{"formula": "Bi2O2Se", "sg": "I4/mmm", "case": "at 4.5 GPa", "xc": "GGA-PBE", "electron band mass [m_e]": 0.16, "measured": "Bi2O2Se (tetragonal anti-ThCr2Si2 type, I4/mmm) at ambient pressure: electron mass = 0.17 m_e (single crystal, in the basal plane, Shubnikov-de Haas)"}
{"formula": "AlAs2Ga", "sg": "Pmc21", "xc": "r²SCAN", "electron band mass [m_e]": 0.26}
{"formula": "C8Si5Zr3", "sg": "P-4", "case": "biaxially strained by +1.5% in the (100) plane", "xc": "MS2", "electron band mass [m_e]": 0.52}
{"formula": "K4S4Sn", "sg": "P-43m", "case": "biaxially strained by -1.5% in the (001) plane", "xc": "PBEsol+D3(BJ)", "electron band mass [m_e]": 0.46}
{"formula": "O6Pb2SnTi", "sg": "Fm-3m", "xc": "r²SCAN", "electron band mass [m_e]": 0.31}
{"formula": "Sc2GaAl2As5", "sg": "Imm2", "xc": "GGA-PBEsol", "electron band mass [m_e]": 0.89}
{"formula": "Sc4InN5", "sg": "C2/m", "xc": "DFT-LDA", "electron band mass [m_e]": 0.41}
{"formula": "GaInN2", "sg": "P63mc", "case": "P = 4 GPa", "xc": "rSCAN", "electron band mass [m_e]": 0.11}
{"formula": "N2SeTi2", "sg": "Cmc21", "xc": "GGA-PBEsol", "electron band mass [m_e]": 0.88}
{"formula": "Ca3HfO9Ti2", "sg": "P-3m1", "case": "same cell size and shape as Sr3HfTi2O9", "xc": "mBJ", "electron band mass [m_e]": 0.96}
{"formula": "C3Si2", "sg": "R3m", "case": "biaxially strained by +1.5% in the (0001) plane", "xc": "revPBE", "electron band mass [m_e]": 0.42}
{"formula": "Cs2GeSnBr2Cl4", "sg": "I4/mmm", "xc": "GGA-PBEsol", "remark": "doubtful: the gap is so narrow that the bands may be inverted", "electron band mass [m_e]": 0.06}